Calculated properties

Task: estimate the SCAN result for NaSrInF₆ (P312).
Answer: computed bandgap energy 6.29 eV

Q: What does r2SCAN+D3(BJ) give for HfTiSe₂Te₂ (P3̄m1)?
A: The computed bandgap energy is 0.00 eV.

Q: What does DFT (LDA) give for Sr₈RuRh₃ (Pm3̄m)?
A: The computed bandgap energy is 0.00 eV.

Task: estimate the SG4 result for CsBrF₆ (R3̄m) (biaxial ε∥ = +0.75%, (112̄0) plane).
Answer: computed bandgap energy 3.96 eV

Experimentally, Bi2Se3 (quintuple-layer structure, R-3m) has a band gap of 0.3 eV (ARPES).
Task: estimate the optB88-vdW result for Bi2Se3 (P-3m1).
Answer: computed bandgap energy 0.46 eV

Q: What does LDA (VWN) give for Hf₂ZrCN₂ (P3m1)?
A: The computed bandgap energy is 0.00 eV.

Q: What does DFT (r2SCAN) give for Zn2CdHgS3Se (Pm) (-1.2% biaxial strain in the (001) plane)?
A: The computed bandgap energy is 0.98 eV.

Q: What does hybrid DFT (HSE06) give for Y₃As₂Bi (P3̄m1)?
A: The computed bandgap energy is 0.00 eV.

Task: estimate the hybrid DFT (HSE06) result for Co2GaGe (Fm-3m) (+1.5% biaxial strain in the (001) plane).
Answer: computed bandgap energy 0.00 eV

Measurements on unstrained AlSb (sphalerite, F-43m) find a band gap of 1.6 eV (298 K).
Q: What does DFT (LDA) give for AlSb (F-43m) (+0.8% biaxial strain in the (110) plane)?
A: The computed bandgap energy is 1.06 eV.

Task: estimate the mBEEF result for LiPbAs (P4/nmm).
Answer: computed bandgap energy 0.23 eV

Q: What does hybrid DFT (HSE06) give for BaMoF₆ (R3̄) (remark: doubtful)?
A: The computed bandgap energy is 2.20 eV.